DFT results

| crystal | symmetry | case | theory | remark | result | experimental value |
|---|---|---|---|---|---|---|
| CuHgSI | Pna21 | - | hybrid DFT (HSE06) | - | unit-cell parameter a 7.230 angstrom; lattice constant b 8.487 angstrom; lattice constant c 7.051 angstrom; density 6.495 g cm⁻³; average nearest-neighbour interatomic distance 2.420 angstrom; shortest interatomic contact 2.311 angstrom | a = 7.183, b = 8.343, c = 6.989 Å (on the paper's own axes); CuHgSI (orthorhombic, low-temperature): density 6.71 g/cm³ |
| Rh5Cr3 | Amm2 | - | DFT (r2SCAN) | doubtful | unit-cell parameter a 4.312 angstrom; lattice constant b 5.496 angstrom; lattice constant c 9.250 angstrom; density 10.16 g cm⁻³; average nearest-neighbour interatomic distance 2.634 angstrom; average nearest-neighbor distance around Cr (CN = 12) 2.688 angstrom | - |
| In4ZnBa | Cmcm | - | DFT (r2SCAN) | - | unit-cell parameter a 4.686 angstrom; lattice constant b 18.15 angstrom; lattice constant c 7.631 angstrom; density 6.774 g cm⁻³; average nearest-neighbour interatomic distance 3.010 angstrom; shortest interatomic contact 2.819 angstrom | - |
| TaCo8 | I4/mmm | - | DFT (r2SCAN) | - | unit-cell parameter a 7.607 angstrom; lattice constant c 3.544 angstrom | - |
| Al3Ag4 | R3m | - | DFT (r2SCAN) | - | unit-cell parameter a 2.920 angstrom; lattice constant c 47.23 angstrom; density 7.322 g cm⁻³; average nearest-neighbour interatomic distance 2.778 angstrom; shortest interatomic contact 2.738 angstrom | - |
| CrTa2Se4Te2 | P3m1 | In dopant on a Ta site (In_{Ta}) (site 1 of 2), 1/8 substitution | rVV10 | - | unit-cell parameter a 3.586 angstrom; lattice constant c 20.38 angstrom; avg. dopant–NN distance (6 neighbors) 2.848 angstrom | - |
| Nb5Zr2C3 | R-3m | - | DFT (r2SCAN) | - | unit-cell parameter a 3.152 angstrom; lattice constant c 53.65 angstrom | - |
| CaPd2Sb | Pnma | - | DFT (r2SCAN) | - | unit-cell parameter a 7.645 angstrom; lattice constant b 7.205 angstrom; lattice constant c 6.116 angstrom | - |
| ilmenite CdSnO3 | R-3 | Nb substituting for Sn, 1 in 8 | DFT (r2SCAN) | - | unit-cell parameter a 5.489 angstrom; lattice constant c 15.06 angstrom; avg. dopant–NN distance (6 neighbors) 2.017 angstrom; atomic volume change ΔΩ/Ω0 0.774 % | - |
| Pd3NaGe2 | Imma | Cu dopant on a Pd site (Cu_{Pd}) (site 2 of 2), 1/18 substitution | DFT (r2SCAN) | - | unit-cell parameter a 7.282 angstrom; lattice constant b 10.02 angstrom; lattice constant c 5.782 angstrom; avg. dopant–NN distance (4 neighbors) 2.493 angstrom; atomic volume change ΔΩ/Ω0 -0.366 % | - |
| Pd3Cr | Fmmm | - | DFT (r2SCAN) | - | unit-cell parameter a 5.491 angstrom; lattice constant b 5.503 angstrom; lattice constant c 15.62 angstrom | - |
| wurtzite-stannite Cu2MgSiS4 | - | - | DFT (r2SCAN) | - | unit-cell parameter a 7.543 angstrom; lattice constant b 6.406 angstrom; lattice constant c 6.170 angstrom | a = 7.563, b = 6.448, c = 6.179 Å (single crystal, single-crystal X-ray diffraction, on the paper's own axes) |
| Sc4Ge3 | I-43d | Sn dopant on a Ge site (Sn_{Ge}), x_Sn = 16.7% | DFT (r2SCAN) | - | unit-cell parameter a 8.342 angstrom; avg. dopant–NN distance (8 neighbors) 2.960 angstrom; atomic volume change ΔΩ/Ω0 3.161 % | - |
| BiSnCu | F-43m | In dopant on a Sn site (In_{Sn}), 1/8 substitution | DFT (r2SCAN) | - | unit-cell parameter a 6.618 angstrom; avg. dopant–NN distance (4 neighbors) 2.866 angstrom; atomic volume change ΔΩ/Ω0 -0.438 % | - |
| RbHSeO4 | P1 | F dopant on an O site (F_{O}) (site 5 of 12), x_F = 4.17% | hybrid DFT (HSE06) | - | unit-cell parameter a 4.684 angstrom; lattice constant b 7.810 angstrom; lattice constant c 10.88 angstrom; average distance from the dopant site to its nearest neighbor 0.993 angstrom; atomic volume change ΔΩ/Ω0 1.335 % | - |
| VSr2N3 | C2/c | - | hybrid DFT (HSE06) | - | unit-cell parameter a 5.696 angstrom; lattice constant b 10.97 angstrom; lattice constant c 12.26 angstrom; density 4.651 g cm⁻³; average nearest-neighbour interatomic distance 2.056 angstrom; conventional unit-cell parameter β 90.56 deg | a = 5.71, b = 10.952, c = 12.288 Å (powder X-ray diffraction, on the paper's own axes) |
| In2Hf4BN | P-3m1 | - | DFT (r2SCAN) | - | unit-cell parameter a 3.345 angstrom; lattice constant c 14.72 angstrom; density 11.27 g cm⁻³; average nearest-neighbour interatomic distance 2.490 angstrom; shortest interatomic contact 2.266 angstrom | - |
| HgCu2SiS2Se2 | C2 | B dopant on a Si site (B_{Si}), 1/4 substitution | DFT (r2SCAN) | - | unit-cell parameter a 11.82 angstrom; lattice constant b 5.552 angstrom; lattice constant c 5.569 angstrom; avg. dopant–NN distance (4 neighbors) 2.024 angstrom; atomic volume change ΔΩ/Ω0 -2.497 % | - |
| Pt5Rh | P4/mmm | Pd dopant on a Pt site (Pd_{Pt}) (site 3 of 3), 1/45 substitution | DFT (r2SCAN) | - | unit-cell parameter a 2.762 angstrom; lattice constant c 11.82 angstrom; avg. dopant–NN distance (12 neighbors) 2.758 angstrom; atomic volume change ΔΩ/Ω0 -0.064 % | - |
| CdSb2O6 | P-31m | Mo substituting for Sb, 1 in 6 | DFT (r2SCAN) | - | unit-cell parameter a 5.274 angstrom; lattice constant c 4.805 angstrom; avg. dopant–NN distance (6 neighbors) 1.975 angstrom; atomic volume change ΔΩ/Ω0 -0.236 % | - |
| Sr4IrO6 | R-3c | Ni substituting for Ir, 1 in 4 | DFT (r2SCAN) | - | unit-cell parameter a 9.710 angstrom; lattice constant c 11.84 angstrom; avg. dopant–NN distance (6 neighbors) 1.954 angstrom; atomic volume change ΔΩ/Ω0 -0.898 % | - |
| Ca3Sr2Ba2 | R-3m | - | DFT (r2SCAN) | - | unit-cell parameter a 6.679 angstrom; lattice constant c 28.47 angstrom | - |
| SiTe | Cmc2_1 | - | r²SCAN+D3(BJ) | - | unit-cell parameter a 3.840 angstrom; lattice constant b 14.68 angstrom; lattice constant c 4.062 angstrom | - |
| AlZn2Rh4Ti | P4/mmm | - | DFT (r2SCAN) | - | unit-cell parameter a 4.233 angstrom; lattice constant c 6.030 angstrom | - |